Simulation summary

DFT-r2SCAN predicts that tetragonal Ir8Ge (space group #139) (+3% biaxial strain in the (110) plane, other dimensions held) has a density of states within about 0.2 eV of the Fermi energy of 1.179 states/eV per atom, a strain energy E_s of 50.54 meV atom⁻¹ and a mean in-plane stress σ_∥ (positive = tensile) of 17.35 GPa. DFT-HSE06 predicts that PbCd4Se5 (space group Imm2) (-3% uniaxial strain along [001]) has a calculated E_g (direct) of 2.221 eV, a strain energy E_s of 1.632 meV atom⁻¹ and a σ_uniaxial (tensile > 0) of -0.506 GPa. B3LYP predicts that delafossite YCuO2 (space group R-3m) has a calculated E_g (direct) of 4.566 eV. rev-vdW-DF2 gives monoclinic SbSe2 (space group #12) (started as C2) a volume per atom of 27.0 Å3/atom. DFT-r2SCAN predicts that monoclinic Ag2In2S3Te (space group #5) has a frequency of the lowest Γ-point optical mode (negative values denote imaginary frequencies) of 26.41 cm⁻¹. PBE0-1/3 predicts that tetragonal Ba2ZrS2Te2 (space group #139) has a calculated E_g (direct) of 1.705 eV. PET-OMat-S (machine-learned potential) gives rhombohedral FeCuSb2O6 (space group #146) a volume per atom of 14.1 Å3/atom. MACE-MPA-0 (machine-learned potential) predicts that tetragonal W6PtCu (space group #123) has a frequency of the lowest Γ-point optical mode (negative values denote imaginary frequencies) of 61.42 cm⁻¹. DFT-HSE06 predicts that scheelite-type yttrium orthovanadate (at 1.5 GPa) has a length of lattice vector a of 5.005 Å, a c of 11.16 Å, a ρ_calc of 4.845 g/cc, an average nearest-neighbour interatomic distance of 1.816 Å, a smallest first-neighbour distance of oxygen of 1.711 Å and a largest O–ligand distance in the first coordination shell of 1.711 Å. When YVO4 (I41/a) at ambient pressure is measured, a = 5.04, c = 11.24 Å (powder, X-ray diffraction). When YVO4 (I41/amd) at ambient pressure is measured, the density is 4.23 g/cm³ (single crystal, 300 K). OFR2 gives monoclinic Hf2WCr2Mo (space group #12) an E_form of -0.09 eV per atom. DFT-PBEsol gives Ni2PtCu4Al3 (space group P3m1) (at 4 GPa) a volume per atom of 13.4 Å3/atom. DFT-HSE06 predicts that hexagonal Ta2MoTe6 (space group #187) has a calculated electronic band gap of 0.00 eV. DFT-HSE06 predicts that monoclinic Na2ScCrO4 (space group #10) has a calculated electronic band gap of 4.28 eV. PBEsol+SOC gives Mn3Pt (space group Pm-3m) (remark: not the ground state) a density of states within about 0.2 eV of the Fermi energy of 1.276 states/eV per atom, a maximum site-projected spin moment of 0.559 Bohr magnetons and a largest magnitude of the atomic orbital moment μ_L of 0.035 Bohr magnetons. When Mn3Pt (Pm-3m) is measured, the ordered moment is 3 μB (for Mn, give or take 0.3, at 77 K, by neutron diffraction, on a powder). HSE06+D3 predicts that GeI3 (space group R-3) has a calculated electronic band gap of 2.89 eV. DFT-HSE06 gives CdAl2C (space group P63/mmc) (on the lattice of GaAl2C) a calculated electronic band gap of 0.00 eV. r2SCAN+rVV10 gives orthorhombic FeC4O4 (space group #72) (-2% uniaxial strain along [100]) a largest O–ligand distance in the first coordination shell of 1.152 Å and a mean transverse strain ε_trans of 0.303 %. DFT-r2SCAN predicts that orthorhombic K2Li4SbAs (space group #25) (+2.25% biaxial strain in the (001) plane) has a largest K–ligand distance in the first coordination shell of 3.826 Å and a lattice strain Δd/d_0 of the (001) planes of -1.675 %. r2SCAN+rVV10 predicts that orthorhombic Cu3Ni3Cd2 (space group #47) (on the lattice of Pt3Ni3Cd2) has a calculated electronic band gap of 0.00 eV. DFT-PBEsol gives orthorhombic KMn2Br7 (space group #65) (remark: not the ground state; without LO-TO splitting) an ω_max(Γ) of 285 cm⁻¹. DFT (LDA) gives monoclinic Ni2AuAgPb4 (space group #10) (remark: doubtful) a density of states within about 0.2 eV of the Fermi energy of 0.545 states/eV per atom. r2SCANh gives AsS3F (space group Pc) (on the lattice of PS3F) a calculated E_g (direct) of 2.534 eV. DFT-HSE06 gives monoclinic ordered Ti5Ta0.5Nb0.5 (space group #12) (+3.6% biaxial strain in the (001) plane) a density of states within about 0.4 eV of the Fermi energy of 1.101 states/eV per atom, a strain energy E_s of 14.65 meV atom⁻¹ and a mean in-plane stress σ_∥ (positive = tensile) of 3.857 GPa. DFT-PBEsol gives rhombohedral ordered Cd0.8Zn0.2O (space group #160) (at 4 GPa) a volume per atom of 14.8 Å3/atom.